ZnHg3STe3 (space group Pmm2)
functional: PET-OMAD-S (machine-learned potential)
V/N: 30.2 A^3/atom

tetragonal Ga2TeSe4 (space group No. 87), uniaxially strained by +2% along [001]
functional: HSE06
V/N: 27.5 A^3/atom

rhombohedral Mg3S2Se (space group No. 160)
functional: r2SCAN+SOC
V/N: 23.8 A^3/atom

TiV2S6 (space group P-31m)
functional: r2SCAN+rVV10
V/N: 18.1 A^3/atom

cubic In6K (space group No. 221)
functional: HSE06
V/N: 46.8 A^3/atom

monoclinic Cr5Fe2Li5O12 (space group No. 5)
functional: PBE+U
V/N: 9.4 A^3/atom

VSn3S2Se6 (space group P3m1)
functional: rev-vdW-DF2
V/N: 23.9 A^3/atom

tetragonal HfSi5N8 (space group No. 82), ε_biax = +1% in the (001) plane
functional: PBEsol
V/N: 10.6 A^3/atom

monoclinic GeSnO4 (space group No. 5)
functional: r2SCAN
V/N: 19.0 A^3/atom

cubic AuLi3Te2 (space group No. 214)
functional: PBEsol
V/N: 22.1 A^3/atom

monoclinic IrFe2Mn3Si6 (space group No. 12)
functional: r2SCAN
V/N: 10.8 A^3/atom

tetragonal Ni4PtCo4 (space group No. 139), uniaxially strained by +2.4% along [100]
functional: PBEsol
V/N: 11.0 A^3/atom

In2PbMo2O8 (space group R-3m)
functional: r2SCAN
V/N: 17.3 A^3/atom

post-perovskite Fe2O3 (space group No. 63), ε_biax = -1.2% in the (010) plane
functional: PET-OMat-S (machine-learned potential)
V/N: 9.8 A^3/atom
measured: unstrained Fe2O3 (R-3c): volume = 10.06 Å³/atom (diffraction)

orthorhombic BeSiSb2 (space group No. 43)
functional: r2SCAN
V/N: 24.7 A^3/atom

orthorhombic SnIn5Ru6 (space group No. 65), ε_biax = -1% in the (001) plane
functional: PBEsol
V/N: 16.0 A^3/atom